First-principles data

Compound & Symmetry & experimental value & Theory & Remark & Result \\
\hline
N3 W1 Y1 & C2/c, No. 15 & - & HSE06 hybrid DFT & - & calculated minimum direct energy gap 3.54 eV; calculated E$_{g}$^SOC 3.36 eV \\
As1 Bi1 Se3 & Pnma, No. 62 & - & HSE06+D3 & - & calculated minimum direct energy gap 1.20 eV; mass density 7.00 g/cm^3; decomposition energy ΔE$_{d}$ (compound minus competing phases) 26 meV per atom \\
Br3 In1 Mg1 & Pnma, No. 62 & - & HSE06+D3 & - & calculated minimum direct energy gap 2.81 eV; mass density 4.61 g/cm^3; decomposition energy ΔE$_{d}$ (compound minus competing phases) 0 meV per atom \\
BiAl(BO3)2 & R-3 & - & r2SCAN meta-GGA & - & calculated minimum direct energy gap 4.96 eV \\
O3 Sn1 Zr1 & R$\bar{3}$, No. 148 & - & HSE06 hybrid DFT & - & calculated minimum direct energy gap 3.80 eV \\
As4 Ga4 S1 Zn1 & R3m, No. 160 & - & HSE06 hybrid DFT & - & calculated minimum direct energy gap 1.35 eV; mass density 5.00 g/cm^3; decomposition energy ΔE$_{d}$ (compound minus competing phases) 21 meV per atom \\
Cu1 Ge1 P1 S1 & R3m, No. 160 & - & HSE06 hybrid DFT & - & calculated minimum direct energy gap 0.70 eV \\
Fe1 Li1 O6 Sm2 & P2$_{1}$/c, No. 14 & - & HSE06 hybrid DFT & 4f levels left out & calculated minimum direct energy gap 2.96 eV; calculated E$_{g}$^SOC 2.83 eV \\
La2 O9 Si3 & P6$_{3}$/m, No. 176 & - & PBE0 & - & calculated minimum direct energy gap 7.21 eV; mass density 4.07 g/cm^3; decomposition energy ΔE$_{d}$ (compound minus competing phases) 35 meV per atom \\
O7 Sc2 Zr2 & C2/m, No. 12 & - & HSE06 hybrid DFT & - & calculated minimum direct energy gap 5.97 eV \\
Au1 F6 Sb1 & P$\bar{1}$, No. 2 & - & PBE0 & - & calculated minimum direct energy gap 4.00 eV; mass density 4.32 g/cm^3; decomposition energy ΔE$_{d}$ (compound minus competing phases) 20 meV per atom \\
chalcopyrite copper gallium ditelluride & I$\bar{4}$2d, No. 122 & band gap = 1.24 eV (at about 300 K) & r2SCAN+rVV10 & - & calculated minimum direct energy gap 0.79 eV \\
NaAcS2 & R-3m & - & HSE06 hybrid DFT & - & calculated minimum direct energy gap 4.04 eV; calculated E$_{g}$^SOC 3.68 eV; mass density 4.76 g/cm^3; decomposition energy ΔE$_{d}$ (compound minus competing phases) 8 meV per atom \\
GaGe2As & I-42d & - & r2SCAN+rVV10 & - & calculated minimum direct energy gap 0.25 eV \\
O9 Ra3 Ru2 & R$\bar{3}$c, No. 167 & - & HSE06 hybrid DFT & - & calculated minimum direct energy gap 1.09 eV \\
double perovskite barium indium tantalate & - & - & HSE06 hybrid DFT & - & calculated minimum direct energy gap 5.93 eV \\